First-principles data

BeZn3S4 (P-43m, No. 215) by PET-MAD-S 1.6 (machine-learned potential) => V/N 18.2 Å³ per atom
Ni2Cu3Ag3Al2 (Pm, No. 6) by EAM (force field) => V/N 14.5 Å³ per atom
9R-BaRuO3 by r2SCAN meta-GGA => V/N 13.7 Å³ per atom; vs measured: volume = 13.78 Å³/atom (diffraction)
La3SiC2O9F3 (Amm2, No. 38) by r2SCAN meta-GGA => V/N 13.0 Å³ per atom
ScPdCu (Cmcm, No. 63) by GGA-PBEsol => V/N 15.9 Å³ per atom
Ta2Nb2AsP7 (P1, No. 1) by HISS => V/N 15.9 Å³ per atom
Ti4Pd3Pt (Fmm2) by PET-OMAD-S (machine-learned potential) => V/N 15.0 Å³ per atom
AuSn2Bi (R3m, No. 160) by r2SCAN meta-GGA => V/N 27.4 Å³ per atom
GdCoC2 (Cc, No. 9) by r2SCAN meta-GGA => V/N 12.2 Å³ per atom
Cu2Ni3Pd2 (Cm, No. 8) by MACE-MPA-0 (machine-learned potential) => V/N 12.6 Å³ per atom
MgFeAlO4 (Imma, No. 74) by optPBE-vdW (remark: not the ground state) => V/N 10.2 Å³ per atom
LuAlF6 (Fm-3m, No. 225) by HSE06 hybrid DFT => V/N 15.4 Å³ per atom
W3Mo3Al2 (Pmm2, No. 25) by GGA-PBEsol => V/N 15.0 Å³ per atom
Sr2Bi2Cu2S4TeSe (Amm2) by PET-MAD-S 1.6 (machine-learned potential) => V/N 25.4 Å³ per atom
Ca4AgAu2Bi (R-3m, No. 166) by HSE06 hybrid DFT => V/N 27.1 Å³ per atom
Pb2SeTe (P4/nmm, No. 129) by vdW-DF-cx => V/N 31.2 Å³ per atom
Pt2SeS3 (P-3m1, No. 164) by rev-vdW-DF2 => V/N 18.9 Å³ per atom
V5Cr3 (P4/mmm, No. 123) by SevenNet-l3i5 (machine-learned potential) => V/N 12.6 Å³ per atom
Mo2P (I4/mcm, No. 140) by PET-OMat-S (machine-learned potential) => V/N 14.2 Å³ per atom
CsRb3Cd4O2Se4 (P1, No. 1) by GGA-PBEsol => V/N 27.2 Å³ per atom
Ni2MnFe (P4/mmm, No. 123) by MEAM (force field) => V/N 11.6 Å³ per atom
Zr3Ti2N5 (Immm, No. 71) by PET-MAD-S 1.6 (machine-learned potential) => V/N 11.2 Å³ per atom
Y2CdZnAs2O2 (P-4m2, No. 115) by r2SCAN+D3(BJ)-ATM => V/N 17.9 Å³ per atom
Zr2Nb2C3 (R-3m, No. 166) by r2SCAN meta-GGA => V/N 13.6 Å³ per atom